Computed values

| Crystal | Space group | System | measured | Method | Calculated band gap [eV] |
|---|---|---|---|---|---|
| Sr2LaTaO6 | C2/m | - | - | r2SCAN | 4.15 |
| TlInTeS4 | I-4 | - | - | EV93 | 1.36 |
| delafossite CuGaO2 | R-3m | - | band gap = 2.55 eV (powder, optical absorption) | HSE06 | 2.43 |
| Ag3VTe4 | P-43m | - | - | r2SCAN | 0.63 |
| 1T-NbSe2 | - | sheared by +5.4% between the [11-20] and [0001] axes | unstrained NbSe2 (P63/mmc): band gap = 0 eV (a metal, no gap) | LDA | 0.00 |
| Co4 Dy1 Ti4 Y1 | #65 | - | - | r2SCAN | 0.00 |
| Ba2 Cu1 Ge6 Pt1 | #38 | - | - | OFR2 | 0.00 |
| InGa5B2As8 | R3m | - | - | HISS+SOC | 0.30 |
| Al2 Ga1 N1 P2 | #44 | under 3 GPa | - | r2SCAN | 0.91 |
| K2RhO2F | P-3m1 | - | - | r²SCAN50 | 7.09 |
| As1 P1 Pb1 Zn1 | #160 | - | - | r2SCAN | 0.00 |
| Ni2 Pt7 | #162 | - | - | EV93 | 0.00 |
| Al1 Ga1 N3 Y1 | #186 | - | - | r²SCANh | 3.10 |
| MAX-phase Zr2InN | - | - | - | HSE12 | 0.00 |
| Ba1 Ca1 O4 | #65 | - | - | PBEsol | 2.38 |
| Rb2Ag2SeTe | P-6m2 | - | - | ωB97X | 4.77 |
| Au2 Ba1 In1 | #166 | - | - | HSEsol+SOC | 0.00 |
| Al2 O1 Ti6 | #225 | - | - | LDA | 0.00 |
| MgZnSi2As4 | I-4 | - | - | HSE12s | 1.78 |
| Cu3Ir | I4/mmm | - | - | HSE06 | 0.00 |
| hexagonal GaTe | #194 | - | GaTe (P63/mmc): smallest direct gap = 1.45 eV (film, optical transmission) | HSE06+D3(BJ) | 0.60 |
| C2 Na1 O2 | #12 | - | - | DD-RSH-CAM | 5.54 |
| La4 O8 Pd3 | #139 | ε_biax = +1.6% in the (001) plane, all other strains zero | - | HSE06 | 0.00 |
| 2H-WTe2 | #194 | ε_biax = +2.4% in the (0001) plane, all other strains zero | WTe2 (1T' monolayer, Pmn21): band gap = 0.06 eV (monolayer, film, doped, ARPES) | HSE06 | 0.97 |
| zircon-type BiVO4 | - | - | - | MVS | 2.57 |
| Cs4 H4 S3 Te1 | #8 | in the unit cell of Rb4H4TeS3 | - | MS1 | 1.69 |
| hexagonal VSi2 | - | - | band gap = 0 eV (a metal, no gap) | HSE06 | 0.00 |
| As2 Sr1 Zn2 | #164 | in the unit cell of SrZn2P2 | - | revTPSS | 0.58 |
| Ba1 C2 Fe2 | #139 | ε_biax = +3% in the (001) plane, all other strains zero | - | SOGGA | 0.00 |
| Cl6 Hg1 Pd1 Tl2 | #12 | - | - | B3PW91 | 3.19 |
| Cu2 Mg1 Zn3 | #191 | - | - | HISS+SOC | 0.00 |
| Al2 As1 Sb1 | #115 | superlattice period 1 + 1 | - | PBE0 | 2.01 |